Calculated properties

Within r2SCAN0, tetraindium tritelluride (In4Te3) (Pnnm, No. 58) is found to have a formation energy of -0.47 eV per atom. Measurements on it find a formation enthalpy of -235.5 kJ/mol, or -0.3487 eV/atom (powder, 298.15 K, bomb calorimetry of the reaction with Te to InTe). BaMn2Sb2 (I4/mmm, No. 139) was studied in DFT (r2SCAN), where its cohesive energy equals 3.47 eV per atom. Within hybrid DFT (HSE06), Mg2GeSe4 (Pnma) is found to have a volume of 24.0 Å³ per atom. Within vdW-DF-cx, Nd3Ga3Ge2O10S3 (P-62c, No. 190) is found to have a lattice constant a of 10.029 Å and a lattice constant c of 7.328 Å. Experimentally, it has a = 10.016, c = 7.337 Å (hexagonal, single crystal). spinel disodium tungstate was studied in revPBE+D3, where its calculated band gap equals 5.19 eV. Within RPA, cubic tin monotelluride (r2SCAN+rVV10 optimized structure) is found to have a cohesive energy of 3.05 eV per atom. Experimentally, SnTe (Fm-3m) has a cohesive energy of 568 kJ/mol (heats of formation). Within r2SCAN+D4, EuBiW2O9 (Pnma) is found to have a lattice constant a of 32.270 Å, a lattice constant b of 5.647 Å and a lattice constant c of 3.983 Å. In the lab, EuBiW2O9 (Pnma) shows a = 32.295, b = 5.652, c = 3.985 Å (293 K, diffraction, on the paper's own axes). strontium zirconium oxide (SrZrO3) (Pnma, No. 62) was studied in optB86b-vdW, where its volume equals 13.9 Å³ per atom. In experiments on it, the volume is 13.79 Å³/atom (diffraction). Within optB88-vdW, Cu3N (Pm-3m) is found to have a lattice constant a of 3.825 Å. In experiments on it, a = 3.817 Å (anti-ReO3). zircon-type yttrium orthoarsenate (I41/amd, No. 141) was studied in PBE+D3, where its calculated least direct gap equals 3.96 eV. Within DFT-LDA, AgBiP2S6 (P-1, No. 2) is found to have a calculated band gap of 0.99 eV. As measured, it has a band gap of 1.7 eV (powder, 295 K, diffuse reflectance). Within r2SCAN+D4, hexagonal chromium(I) hydride is found to have a spin moment of Cr of 2.29 μB. Within r2SCAN+rVV10, jamesonite Pb4FeSb6S14 is found to have a cohesive energy of 3.54 eV per atom. Within HSEsol, cubic perovskite thallium manganese trichloride (Pm-3m, No. 221) is found to have a formation energy of -1.41 eV per atom. mercury(II) fluoride (HgF2) (Fm-3m, No. 225) was studied in BLYP, where its lattice constant a equals 5.709 Å. In experiments on HgF2 (Fm-3m), a = 5.54 Å (fluorite type). rock-salt EuS (Fm-3m) was studied in RPBE, where its volume equals 26.3 Å³ per atom. As measured, it has a volume of 26.58 Å³/atom (diffraction).